First-principles data

compound & space group & case & functional & remark & result & lab value \\
\hline
Sr$_3$V$_2$O$_5$H$_2$ & No. 71 & - & PET-OMat-S (machine-learned potential) & not the ground state & shear modulus (Hill average) 66.98 GPa; Young's modulus (Hill average) 167.6 GPa; Poisson's ratio (Hill average) 0.251 & - \\
RbNaCuP & No. 11 & neutral P monovacancy ($\mathrm{V_{P}}$), 32-atom host supercell & DFT-r2SCAN & doubtful: the result may have an error that comes from the set-up or the analysis & largest spin moment on one atom 0.032 μB & - \\
RuCuO$_4$ & No. 14 & - & DFT-PBEsol & - & density of states within about 0.4 eV of the Fermi level 0.654 states/eV per atom; shear modulus (Hill average) 73.69 GPa; Young's modulus (Hill average) 194.5 GPa; Poisson's ratio (Hill average) 0.320; longitudinal speed of sound in a polycrystal 6.628 km/s; transverse speed of sound in a polycrystal 3.414 km/s & - \\
Sr$_2$MgGa$_3$Al$_4$ & No. 21 & substitutional Li on the Ga site ($\mathrm{Li_{Ga}}$) (5-fold site), substituted fraction x = 1/9 & DFT-PBEsol & - & substitution energy 0.76 eV & - \\
Ti2TaFe & P4/mmm & neutral Ti-on-Ta antisite, 32-atom cell & DFT-PBEsol & - & density of states within about 0.4 eV of the Fermi level 0.896 states/eV per atom & - \\
FeMoO4Cl & P4/nmm & - & HSE03 & not the ground state & largest spin moment on one atom 4.169 μB & - \\
Ca3Ir4Ge4 & I-43m & - & optB88-vdW & - & density of states within about 0.4 eV of the Fermi level 0.422 states/eV per atom & - \\
Sr2ZnIn2 & C2/m & neutral In vacancy (next to 2 Zn), 30-atom cell & r2SCAN+SOC & - & density of states within about 0.4 eV of the Fermi level 0.621 states/eV per atom & - \\
zinc-blende GaAs & F-43m & Ta substituting for Ga, 1 in 16 & HISS & doubtful & theoretical widest gap near the Fermi level 1.318 eV & undoped GaAs (sphalerite, F-43m): band gap 1.42 eV (298 K) \\
Zr3Ni4Ge4 & Immm & - & DFT-r2SCAN & - & theoretical band gap 0.00 eV & - \\
GaAlO3 & Cm & neutral Ga-on-Al antisite (site 1 of 3), 30-atom cell, from the pure elements & DFT-HSE06 & - & formation energy 3.22 eV & - \\
(110)-oriented TiRhCoZn surface & No. 216 & t$_{film}$ = 4.2 Å & DFT-PBEsol & - & work function 4.56 eV & - \\
(010)-oriented IrP$_2$ surface & No. 14 & t$_{film}$ = 11.6 Å & DFT-r2SCAN & - & ionization energy 5.28 eV & - \\
Mg$_3$Y$_2$Cu & No. 166 & substitutional Ca on the Y site ($\mathrm{Ca_{Y}}$), substituted fraction x = 1/8 & PET-MAD-S 1.6 (machine-learned potential) & - & substitution energy 0.09 eV & - \\
(001)-oriented Y$_4$CTe$_2$ surface & No. 12 & t$_{film}$ = 14.6 Å & DFT-HSE06 & - & density of states within about 0.2 eV of the Fermi level 0.426 states/eV per atom & - \\
Nb3Si2 & P4/mbm & - & DFT-HSE06 & - & theoretical band gap 0.00 eV & - \\
chalcopyrite CuAlSe$_2$ & - & - & r2SCAN+D3(BJ) & - & theoretical widest gap near the Fermi level 1.502 eV; theoretical gap between filled and empty levels 1.502 eV & band gap 2.67 eV (chalcopyrite, 298 K) \\
Fe$_3$Ir & No. 123 & substitutional Pt on the Ir site ($\mathrm{Pt_{Ir}}$), substituted fraction x = 1/8 & PET-OMat-S (machine-learned potential) & - & substitution energy -0.13 eV & - \\
ordered In$_{0.5}$Ga$_{0.5}$S$_{0.75}$Se$_{0.25}$ & No. 8 & freestanding sheet, layer count 2 & EV93 & doubtful & electron affinity 3.81 eV & - \\
(100)-oriented Sc$_2$ZrO surface & No. 65 & t$_{film}$ = 9.5 Å & DFT-PBEsol & - & surface energy 1.35 J/m2 & - \\
WPt$_4$ & No. 12 & substitutional Zn on the Pt site ($\mathrm{Zn_{Pt}}$), substituted fraction x = 1/24 & DFT-HSE06 & doubtful: it includes the strain energy of another functional's geometry & substitution energy -0.82 eV & - \\
LaIr$_2$SnGe & No. 67 & substitutional Co on the Ir site ($\mathrm{Co_{Ir}}$) (5-fold site), substituted fraction x = 1/12 & MACE-MPA-0 (machine-learned potential) & - & substitution energy 0.56 eV & - \\
(001)-oriented CeRuSn surface & No. 12 & t$_{film}$ = 14.4 Å & r2SCAN+SOC & doubtful: the average over energy may be far from the value at the Fermi level itself, and can even change the other way & density of states within about 0.2 eV of the Fermi level 0.996 states/eV per atom & - \\
Ge2TeSe & P4/mmm & - & DFT (LDA) & - & bulk modulus 64 GPa & Ge2TeSe (alloy, R3m): bulk modulus 43 GPa (synchrotron powder XRD in a diamond anvil cell) \\